Calculated properties

With PET-OMat-S (machine-learned potential), we obtain for triclinic bismuth niobium oxide BiNbO$_4$ (P-1, No. 2) a mean atomic volume of 14.2 A^3/atom. In experiments on it, the volume is 13.55 Å³/atom (diffraction).
Calculations on tetragonal Ta-Nb-Ir compound TaNb$_5$Ir$_2$ (P-4m2, No. 115) with PBEsol yield a mean atomic volume of 16.7 A^3/atom.
Calculations on ZrICl (P-1) with PET-MAD-S 1.6+D3(BJ) (machine-learned potential) yield a mean atomic volume of 27.3 A^3/atom.
Calculations on CdGeTe2 (P4/mmm) with PET-OMAD-S (machine-learned potential) yield a mean atomic volume of 26.2 A^3/atom.
With MACE-MPA-0 (machine-learned potential), we obtain for FeCuC5N6O (I4mm) (+1.6% biaxial strain in the (110) plane) a mean atomic volume of 20.3 A^3/atom.
With HSE06, we obtain for monoclinic Mg-Ag-Au-Zn compound Mg$_2$AgAu$_3$Zn$_{10}$ (Cm, No. 8) a mean atomic volume of 16.5 A^3/atom.
With PBEsol, we obtain for SrSi2-type BaSi$_2$ (pressure: 3 GPa) a mean atomic volume of 23.7 A^3/atom. In experiments on BaSi2 (P-3m1) at ambient pressure, the volume is 25.20 Å³/atom (diffraction).
With HSE06, we obtain for CoGe2 (I4/mmm) a mean atomic volume of 13.7 A^3/atom.
With HSE12s, we obtain for monoclinic InB$_3$N$_3$Sb (Cm, No. 8) (remark: doubtful: it relaxed to a cell whose proportions differ from the given one's by over 8%) a mean atomic volume of 18.5 A^3/atom.
Calculations on tetragonal V-Cr compound V$_5$Cr$_3$ (P4/mmm, No. 123) (+2% strain applied along the [110] axis) with r²SCAN yield a mean atomic volume of 12.4 A^3/atom.
Calculations on 1T-PtS$_2$ with r2SCAN+D3(BJ) yield a mean atomic volume of 18.5 A^3/atom. In the lab, it shows a volume of 18.26 Å³/atom (diffraction).
With PBEsol, we obtain for tetragonal zinc cadmium telluride ZnCdTe$_2$ (P-4m2, No. 115) (+3% strain applied along the [110] axis) a mean atomic volume of 31.2 A^3/atom.
With PBEsol, we obtain for monoclinic gold bismuth oxide AuBi$_3$O$_6$ (P2/m, No. 10) a mean atomic volume of 15.2 A^3/atom.
Calculations on trigonal BaRhSO$_6$ (P312, No. 149) with r²SCAN yield a mean atomic volume of 13.4 A^3/atom.
With PBEsol, we obtain for ZrFe2Sb (P63/mmc) (remark: not the ground state) a mean atomic volume of 15.6 A^3/atom.
Calculations on orthorhombic In$_2$PSb (Pmc2$_1$, No. 26) with r²SCAN yield a mean atomic volume of 30.1 A^3/atom.
With PBEsol, we obtain for tetragonal ytterbium iron germanide YbFe$_2$Ge$_2$ (I4/mmm, No. 139) (ferromagnetically ordered) a mean atomic volume of 15.4 A^3/atom.
Calculations on Hf4CrN5 (R-3m) with BEEF-vdW yield a mean atomic volume of 11.1 A^3/atom.
With rev-vdW-DF2, we obtain for trigonal Zr$_2$TiS$_2$Se$_4$ (P3m1, No. 156) a mean atomic volume of 23.0 A^3/atom.
With r²SCAN, we obtain for InGaTa2O8 (Cm) a mean atomic volume of 13.4 A^3/atom.
With LDA, we obtain for orthorhombic C$_5$H$_3$I$_2$N (Fmm2, No. 42) a mean atomic volume of 14.5 A^3/atom. Experimentally, it has a volume of 16.30 Å³/atom (148 K, diffraction).
Calculations on orthorhombic S (Cmcm, No. 63) (pressure: 3 GPa) with HSE06+D3 yield a mean atomic volume of 21.2 A^3/atom. In the lab, S (Fddd) at ambient pressure shows a volume of 25.52 Å³/atom (diffraction).
Calculations on RbAuF4 (P4/mmm) with r²SCAN yield a mean atomic volume of 19.3 A^3/atom. As measured, RbAuF4 (I4/mcm) has a volume of 18.86 Å³/atom (diffraction).
With r²SCAN, we obtain for monoclinic La$_4$SbP$_2$Se (P2/m, No. 10) a mean atomic volume of 29.8 A^3/atom.
With HSE12s, we obtain for tetragonal Fe-Pt compound FePt$_3$ (I4/mmm, No. 139) ((001)-plane biaxial strain: -1.5%) (remark: doubtful) a mean atomic volume of 14.6 A^3/atom. In experiments on unstrained FePt3 (Pm-3m), the volume is 14.42 Å³/atom (diffraction).
Calculations on monoclinic InAl$_2$Ga$_2$Sb$_3$As$_2$ (Cm, No. 8) with r²SCAN yield a mean atomic volume of 27.5 A^3/atom.
With PET-OMAD-S (machine-learned potential), we obtain for IrPt (Pm-3m) a mean atomic volume of 14.8 A^3/atom.
Calculations on Ca2Ir4ZnGa3 (P-4m2) with PET-OMAD-S (machine-learned potential) yield a mean atomic volume of 17.8 A^3/atom.
Calculations on BF2 (P21/c) with rev-vdW-DF2 (remark: doubtful: two programs disagree under rev-vdW-DF2) yield a mean atomic volume of 13.0 A^3/atom. As measured, BF2 (P21/c) has a volume of 14.07 Å³/atom (diffraction).
With r²SCAN, we obtain for monoclinic Ga$_2$SbAs (Cm, No. 8) (Cm-type order, 54% pairs of dissimilar atoms) a mean atomic volume of 25.7 A^3/atom.
With r2SCAN+D3(BJ), we obtain for triclinic niobium oxide Nb$_2$O$_5$ (P-1, No. 2) (pressure: 16 GPa) a mean atomic volume of 10.3 A^3/atom. Experiment gives Nb2O5 (C2/c) at ambient pressure a volume of 11.91 Å³/atom (diffraction).
With PBEsol, we obtain for CuSc4MnSe8 (R3m) a mean atomic volume of 22.8 A^3/atom.